Simulation summary

## MgSnO3 (space group R3m), -2% biaxial strain in the (0001) plane
rev-vdW-DF2 results
total energy per atom referenced to zero strain: 13.45 meV/atom
half-trace of the in-plane stress tensor (compression negative): -7.801 GPa

## Ni8SiGe7 (space group Pm), +0.8% biaxial strain in the (001) plane
DFT (PBEsol) results
lattice parameter a: 5.361 Å
unit-cell edge length b: 3.443 Å
lattice constant c: 11.32 Å
mass per unit volume: 7.993 g/cm^3
mean NN distance: 2.323 Å
smallest first-neighbour distance of nickel: 2.271 Å

## trigonal ordered MgS0.5Se0.5 (space group P3m1)
PBE0 results
calculated VBM–CBM gap: 4.43 eV

## trigonal Hg6SSe5 (space group P3m1)
Stillinger-Weber (force field) results
volume per atom: 27.6 Å^3/atom

## rhombohedral IInLiP (space group R3m), keeping the LiInPBr lattice
PBE+D3(BJ) results
calculated direct band gap: 0.784 eV

## trigonal barium strontium chromium oxide Ba3Sr2Cr5O14 (space group P-3m1)
DFT (r2SCAN) results
largest on-site spin moment: 2.740 μ_B

## layered perovskite MoO4Sr2, uniaxial [110] strain of -1.2%
DFT (PBE) results
calculated VBM–CBM gap: 0.00 eV
experiment: unstrained MoO4Sr2 (I4/mmm): band gap = 0 eV (a metal, no gap)

## tetragonal Ru-Pt-Ga compound RuPtGa2 (space group P4/mmm)
PET-OMat-S (machine-learned potential) results
lowest q = 0 optical phonon frequency ν_opt (minus sign if imaginary): 65.42 1/cm

## tetragonal cesium copper fluoride Cs3CuF5 (space group P4/mbm), uniaxial [110] strain of +1.5%
DFT (PBE) results
volume per atom: 24.1 Å^3/atom

## 24R-CSi (space group R3m)
GFN1-xTB (tight binding) results
conduction-band effective mass: 0.59 m0
experiment: CSi (α, P63mc): electron mass = 0.62 m_e (weighted average over directions)

## trigonal cerium yttrium scandium oxide Ce2YScO6 (space group P3m1), P = 4 GPa
DFT (PBEsol) results
volume change: -2.765 %

## NiAs-type CrSe, +1.8% [1-100]/[0001] shear strain
DFT (PBEsol) results
remark: not the ground state
D(E) averaged from about 0.2 eV below to about 0.2 eV above E_F: 0.488 states/eV per atom
spin polarization ratio near the Fermi energy: 42.76 %
largest on-site spin moment: 3.904 μ_B
experiment: unstrained CrSe (P63/mmc): ordered moment = 2.9 μB (powder, for Cr, in the basal plane, neutron diffraction)

## monoclinic ordered Hf0.25Ti0.75O2 (space group P2/m), -0.5% equibiaxial strain in (001)
GFN1-xTB (tight binding) results
conduction-band effective mass: 1.42 m0

## monoclinic cobalt palladium silicide CoPdSi2 (space group P21), +0.5% equibiaxial strain in (001)
MACE-MPA-0 (machine-learned potential) results
volume per atom: 12.4 Å^3/atom

## trigonal ordered CuGa0.5Al0.5O2 (space group P-3m1)
DFT (LDA) results
calculated VBM–CBM gap: 1.40 eV
experiment: CuGa0.5Al0.5O2 (alloy, R-3m): band gap = 2.84 eV (optical absorption)

## PbTaAsO6 (space group P312)
DFT (PBE) results
elastic Debye temperature θ_D: 333.9 K

## cubic Na3Sb
BLYP results
volume per atom: 27.6 Å^3/atom
experiment: Na3Sb (P63/mmc): volume = 29.48 Å³/atom (diffraction)

## cubic ordered Ba0.5Sr0.5ZrO3 (space group Fm-3m)
HSE06@PBE results
calculated VBM–CBM gap: 5.20 eV

## tetragonal Ru-Al compound RuAl2 (space group I4/mmm), +0.5% equibiaxial strain in (001)
DFT (PBE) results
lowest q = 0 optical phonon frequency ν_opt (minus sign if imaginary): 243.2 1/cm

## NbWS4 (space group P-6m2)
DFT (LDA) results
D(E) averaged from about 0.2 eV below to about 0.2 eV above E_F: 0.431 states/eV per atom

## orthorhombic GeMgSb2 (space group Pna21)
DFT (PBEsol) results
conduction-band effective mass: 0.05 m0

## NaFeF3 (space group Cmcm), +1.5% biaxial strain in the (010) plane, other dimensions held
MACE-MPA-0 (machine-learned potential) results
total energy per atom referenced to zero strain: 2.235 meV/atom
half-trace of the in-plane stress tensor (compression negative): 1.819 GPa

## tetragonal CdLi2Se4Si (space group I-4)
DFT (PBE) results
conduction-band effective mass: 0.27 m0

## trigonal CsK2O8ScV2 (space group P-3m1), uniaxial [11-20] strain of -3%
DFT (PBE) results
volume per atom: 16.5 Å^3/atom

## monoclinic ordered In0.75Al0.25N (space group Pm), uniaxial [010] strain of -0.75%
HSE06@PBE results
calculated VBM–CBM gap: 1.22 eV

## trigonal C6Si5Sn (space group P3m1)
DFT (LDA) results
volume per atom: 11.1 Å^3/atom

## trigonal Na2OS (space group P31m)
HSE06@PBE results
calculated VBM–CBM gap: 2.36 eV

## CdZn3SeTe3 (space group P3m1)
DFT (r2SCAN) results
conduction-band effective mass: 0.13 m0

## hexagonal BrPW (space group P-6m2)
DFT (LDA) results
volume per atom: 17.5 Å^3/atom

## monoclinic ordered Ge0.5Si0.5O2 (space group C2), -0.8% equibiaxial strain in (001)
DFT (PBE) results
total energy per atom referenced to zero strain: 0.442 meV/atom
half-trace of the in-plane stress tensor (compression negative): -0.555 GPa

## cubic Li-Pt-Ga compound LiPtGa2 (space group Fm-3m)
DFT (PBE) results
D(E) averaged from about 0.2 eV below to about 0.2 eV above E_F: 0.230 states/eV per atom
average v_F: 10.70 10⁵ m/s

## aluminum nitride AlN, uniaxial [11-20] strain of +1.2%
GW (G0W0@PBE) results
calculated VBM–CBM gap: 5.40 eV
experiment: unstrained AlN (wurtzite, P63mc): band gap = 6.2 eV (298 K)